crystal  symmetry  functional  remark  result  experimental value
hexagonal CoIr₃Li₅  P6̄2m, #189  r2SCAN  the magnetic order is undecided  highest magnetic moment on any atom 1.83 Bohr magnetons; saturation magnetic polarisation Js 0.27 T; absolute DOS spin polarization at EF 21 %; energy advantage of parallel spin alignment over the best alternative arrangement 2 meV per magnetic atom  -
trigonal N₉Ti₁₂Zn₈  P3̄, #147  r2SCAN  -  highest magnetic moment on any atom 0.94 Bohr magnetons; saturation magnetic polarisation Js 0.00 T; absolute DOS spin polarization at EF 0.00 %; energy advantage of parallel spin alignment over the best alternative arrangement -15 meV per magnetic atom  -
C15 NbCo2  Fd-3m  r2SCAN  -  highest magnetic moment on any atom 1.60 Bohr magnetons; saturation magnetic polarisation Js 1.00 T; absolute DOS spin polarization at EF 5 %; energy advantage of parallel spin alignment over the best alternative arrangement 66 meV per magnetic atom  -
Ni2SiO4  Fd-3m  r²SCAN+U+rVV10  -  highest magnetic moment on any atom 1.70 Bohr magnetons; saturation magnetic polarisation Js 0.00 T; energy advantage of parallel spin alignment over the best alternative arrangement -2 meV per magnetic atom  Ni2SiO4 (Pnma): ordered moment = 2.03 μB (for Ni, 2 K, neutron powder diffraction)
C15 Co₂Ta  Fd3̄m, #227  r2SCAN  -  highest magnetic moment on any atom 1.52 Bohr magnetons; saturation magnetic polarisation Js 0.95 T; absolute DOS spin polarization at EF 28 %; energy advantage of parallel spin alignment over the best alternative arrangement 35 meV per magnetic atom  -
tetragonal BaLa₃Sb₂  P4/nmm, #129  r²SCAN+rVV10  the magnetic order is undecided  highest magnetic moment on any atom 0.39 Bohr magnetons; saturation magnetic polarisation Js 0.12 T; absolute DOS spin polarization at EF 23 %; energy advantage of parallel spin alignment over the best alternative arrangement 0.0 meV per magnetic atom  -
monoclinic N₃Ti₂V  C2/m, #12  revTPSS  -  highest magnetic moment on any atom 0.89 Bohr magnetons; saturation magnetic polarisation Js 0.00 T; absolute DOS spin polarization at EF 0.00 %; energy advantage of parallel spin alignment over the best alternative arrangement -25 meV per magnetic atom  -
tetragonal MnO₆Ti₂  P4₂/mnm, #136  r²SCAN+U  -  highest magnetic moment on any atom 2.59 Bohr magnetons; saturation magnetic polarisation Js 0.00 T; energy advantage of parallel spin alignment over the best alternative arrangement -3 meV per magnetic atom  -
trigonal Mg₆O₉V₂  P3̄1m, #162  r²SCAN+U  the magnetic order is undecided  highest magnetic moment on any atom 1.57 Bohr magnetons; saturation magnetic polarisation Js 0.28 T; energy advantage of parallel spin alignment over the best alternative arrangement 0.0 meV per magnetic atom  -
orthorhombic Gd₃Ir  Pnma, #62  r²SCAN+rVV10  the magnetic order is undecided  highest magnetic moment on any atom 7.19 Bohr magnetons; saturation magnetic polarisation Js 2.44 T; absolute DOS spin polarization at EF 15 %; energy advantage of parallel spin alignment over the best alternative arrangement 3 meV per magnetic atom  -
spinel AlO₄V₂  Fd3̄m, #227  r2SCAN  -  highest magnetic moment on any atom 1.77 Bohr magnetons; saturation magnetic polarisation Js 0.00 T; absolute DOS spin polarization at EF 0.00 %; energy advantage of parallel spin alignment over the best alternative arrangement -219 meV per magnetic atom  -
Ca2Ru2O7  Fd-3m  r²SCAN+U  -  highest magnetic moment on any atom 1.56 Bohr magnetons; saturation magnetic polarisation Js 0.00 T; energy advantage of parallel spin alignment over the best alternative arrangement -62 meV per magnetic atom  -
triclinic EuO₂₈PSi₇Y₇  P1, #1  r2SCAN  the magnetic order is undecided  highest magnetic moment on any atom 6.67 Bohr magnetons; saturation magnetic polarisation Js 0.14 T; energy advantage of parallel spin alignment over the best alternative arrangement 0.0 meV per magnetic atom  -
triclinic Cd₁₀GdNaO₈S₄  P1, #1  r2SCAN  the magnetic order is undecided  highest magnetic moment on any atom 6.82 Bohr magnetons; saturation magnetic polarisation Js 0.18 T; energy advantage of parallel spin alignment over the best alternative arrangement 0.0 meV per magnetic atom  -
Ni8GaAl  R-3m  r2SCAN  -  highest magnetic moment on any atom 0.84 Bohr magnetons; saturation magnetic polarisation Js 0.35 T; absolute DOS spin polarization at EF 63 %; energy advantage of parallel spin alignment over the best alternative arrangement 5.5 meV per magnetic atom  -
Mg6CoO7  R-3  HSE06  the magnetic order is undecided  highest magnetic moment on any atom 2.62 Bohr magnetons; saturation magnetic polarisation Js 0.27 T; energy advantage of parallel spin alignment over the best alternative arrangement 0.0 meV per magnetic atom  -
Co2O3  I41/amd  r²SCAN+U  -  highest magnetic moment on any atom 2.43 Bohr magnetons; saturation magnetic polarisation Js 0.00 T; energy advantage of parallel spin alignment over the best alternative arrangement -4 meV per magnetic atom  -
triclinic BGe₁₁Mn₁₁O₃₆Y  P1, #1  HSE06  the magnetic order is undecided  highest magnetic moment on any atom 4.24 Bohr magnetons; saturation magnetic polarisation Js 0.08 T; energy advantage of parallel spin alignment over the best alternative arrangement -18.5 meV per magnetic atom  -
monoclinic CoLa₂O₆Sn  P2₁/c, #14  r²SCAN+U  -  highest magnetic moment on any atom 2.62 Bohr magnetons; saturation magnetic polarisation Js 0.00 T; energy advantage of parallel spin alignment over the best alternative arrangement -5 meV per magnetic atom  -
orthorhombic Cr₂O₅Ti  Cmcm, #63  r²SCAN+U  -  highest magnetic moment on any atom 2.40 Bohr magnetons; saturation magnetic polarisation Js 0.79 T; energy advantage of parallel spin alignment over the best alternative arrangement 4 meV per magnetic atom  -
triclinic KMoSe₃₂Sn₃₀  P1, #1  r²SCAN+rVV10  the magnetic order is undecided  highest magnetic moment on any atom 1.95 Bohr magnetons; saturation magnetic polarisation Js 0.02 T; energy advantage of parallel spin alignment over the best alternative arrangement 0.0 meV per magnetic atom  -
trigonal Bi₃CsPb₂Ti₃  P3̄m1, #164  r²SCAN+rVV10  the magnetic order is undecided  highest magnetic moment on any atom 0.72 Bohr magnetons; saturation magnetic polarisation Js 0.10 T; absolute DOS spin polarization at EF 38 %; energy advantage of parallel spin alignment over the best alternative arrangement 1 meV per magnetic atom  -
monoclinic MgMnMo₂O₈  C2/m, #12  r²SCAN+U  -  highest magnetic moment on any atom 4.19 Bohr magnetons; saturation magnetic polarisation Js 0.00 T; energy advantage of parallel spin alignment over the best alternative arrangement -3 meV per magnetic atom  -
rhombohedral MoS₃Se₁₁V₆  R3, #146  r²SCAN+rVV10  the magnetic order is undecided  highest magnetic moment on any atom 0.93 Bohr magnetons; saturation magnetic polarisation Js 0.16 T; energy advantage of parallel spin alignment over the best alternative arrangement -1 meV per magnetic atom  -